r²SCAN gives Pd1 Sb1 Yb1 [F-43m] a local magnetic moment on Yb of 0.46 Bohr magnetons. In the lab, it shows an ordered moment of 1.3 μB (for Yb, 0.05 K, 170Yb Mössbauer spectroscopy).
r²SCAN gives Ce2 N6 Pu1 Ta1 [P21/c] a local magnetic moment on Ce of 0.11 Bohr magnetons and a local magnetic moment on Pu of 2.76 Bohr magnetons.
r²SCAN gives Tl2Ca2PuO6 [C2/m] a local magnetic moment on Pu of 2.05 Bohr magnetons.
r²SCAN gives Ti3CoNi2 [P4/mmm] a local magnetic moment on Co of -1.39 Bohr magnetons and a local magnetic moment on Ni of 0.11 Bohr magnetons.
r²SCAN predicts that Np1 S6 Sc3 [P21/m] has a local magnetic moment on Np of 3.64 Bohr magnetons.
r²SCAN gives Ag4 Cu1 O8 Pd3 [C2/m] a local magnetic moment on Cu of -0.03 Bohr magnetons.
r²SCAN predicts that Eu1 O6 Sb1 Sr2 [R-3] has a local magnetic moment on Eu of 5.92 Bohr magnetons.
r²SCAN gives Ag3 Au2 Ba8 [Cmmm] a local magnetic moment on Au of 0.09 Bohr magnetons.